Calculated properties

Within r2SCAN+D3(BJ), an isolated sheet of Zr<sub>2</sub>Sn<sub>3</sub>S<sub>3</sub>Se<sub>7</sub> in Cm, no. 8 (1 layer) (remark: doubtful) is found to have an E<sub>vac</sub> − E<sub>CBM</sub> of 5.88 eV. The (11-20) surface of Li4SrBi2 in R-3m (11.9 Å film) was studied in HSE12+SOC, where its E<sub>vac</sub> − E<sub>CBM</sub> equals 3.03 eV. The (11-20) facet of SrMg<sub>2</sub>F<sub>6</sub> in P-31m, no. 162 (10.5 Å film) was studied in HSEsol, where its E<sub>vac</sub> − E<sub>CBM</sub> equals 1.78 eV. The (11-20) facet of LiAuH<sub>2</sub> in R-3m, no. 166 (14.1 Å film) was studied in DFT-PBEsol, where its E<sub>vac</sub> − E<sub>CBM</sub> equals 4.17 eV. The (100) facet of Cd<sub>2</sub>HgS<sub>3</sub> in Cmc2<sub>1</sub>, no. 36 (12.4 Å film) was studied in PBEsol+D3, where its E<sub>vac</sub> − E<sub>CBM</sub> equals 4.52 eV. Within DFT-PBEsol, the (10-11) facet of RaCa<sub>2</sub>As<sub>2</sub> in P-3m1, no. 164 (11.2 Å film) is found to have an E<sub>vac</sub> − E<sub>CBM</sub> of 1.92 eV. The (100) facet of Cs<sub>2</sub>NbSeCl<sub>5</sub> in I4mm, no. 107 (14.6 Å film) was studied in HSE12, where its E<sub>vac</sub> − E<sub>CBM</sub> equals 4.05 eV. The (100) facet of NaLiZnO<sub>2</sub> in C2/m, no. 12 (5.3 Å film) was studied in HISS, where its E<sub>vac</sub> − E<sub>CBM</sub> equals 1.30 eV. The (010) facet of SrAuBiSe<sub>3</sub> in P2<sub>1</sub>/m, no. 11 (12.2 Å film) was studied in HISS, where its E<sub>vac</sub> − E<sub>CBM</sub> equals 4.06 eV. The (100) facet of Ag<sub>2</sub>SiS<sub>3</sub> in Cmc2<sub>1</sub>, no. 36 (11.4 Å film) was studied in HLE17, where its E<sub>vac</sub> − E<sub>CBM</sub> equals 4.71 eV. The (11-20) facet of ordered Mg<sub>0.4</sub>Zn<sub>0.6</sub>S<sub>0.2</sub>Se<sub>0.8</sub> in R3m, no. 160 (8.0 Å film) was studied in HISS, where its E<sub>vac</sub> − E<sub>CBM</sub> equals 3.16 eV. The (010) facet of ordered AlP<sub>0.25</sub>As<sub>0.25</sub>Sb<sub>0.5</sub> in Cm, no. 8 (10.4 Å film) was studied in HSEsol, where its E<sub>vac</sub> − E<sub>CBM</sub> equals 4.38 eV. The (11-20) facet of ordered Hg<sub>0.2</sub>Zn<sub>0.8</sub>Te in R3m, no. 160 (6.5 Å film) was studied in DFT (r2SCAN), where its E<sub>vac</sub> − E<sub>CBM</sub> equals 3.59 eV. The (100) facet of Ca<sub>2</sub>CdAsBi in Cmc2<sub>1</sub>, no. 36 (6.7 Å film) was studied in DFT-PBEsol, where its E<sub>vac</sub> − E<sub>CBM</sub> equals 3.89 eV. Within PBEsol+D3(BJ), the (10-10) facet of NaSrBi in P-62m, no. 189 (21.6 Å film) is found to have an E<sub>vac</sub> − E<sub>CBM</sub> of 2.78 eV. The (110) facet of NaTaN<sub>2</sub> in I-42d, no. 122 (3.8 Å film) was studied in DFT (r2SCAN), where its E<sub>vac</sub> − E<sub>CBM</sub> equals 2.79 eV. Within SCAN, a sheet of 2H-MoSSe in P63mc (1 layer) (remark: doubtful) is found to have an E<sub>vac</sub> − E<sub>CBM</sub> of 4.59 eV. Within HISS, the (100) facet of ordered Mg<sub>0.5</sub>Cd<sub>0.5</sub>S in P-4m2, no. 115 (10.2 Å film) is found to have an E<sub>vac</sub> − E<sub>CBM</sub> of 3.41 eV. Within hybrid DFT (HSE06), the (100) facet of RbKCaH<sub>4</sub> in I4mm, no. 107 (11.0 Å film) is found to have an E<sub>vac</sub> − E<sub>CBM</sub> of 0.71 eV. Within HSE03, the (110) surface of WAlO4 in C2/m (9.7 Å film) is found to have an E<sub>vac</sub> − E<sub>CBM</sub> of 3.99 eV. The (010) facet of La<sub>2</sub>OS<sub>2</sub> in Cmc2<sub>1</sub>, no. 36 (15.3 Å film) was studied in MVS, where its E<sub>vac</sub> − E<sub>CBM</sub> equals 2.54 eV. The (110) surface of SnSe in I4/m (12.1 Å film) was studied in DFT-PBEsol, where its E<sub>vac</sub> − E<sub>CBM</sub> equals 4.17 eV. Measurements on SnSe (orthorhombic (GeS-type, Pnma)) find an electron affinity of 4.03 eV ((100) face, photoemission plus optical absorption). Within HSEsol, the (11-20) facet of KHBr<sub>2</sub> in P6<sub>3</sub>/mmc, no. 194 (12.8 Å film) is found to have an E<sub>vac</sub> − E<sub>CBM</sub> of 1.61 eV. The (100) surface of KAg2PSe4 in I-42m (13.7 Å film) was studied in DFT-PBEsol, where its E<sub>vac</sub> − E<sub>CBM</sub> equals 3.75 eV.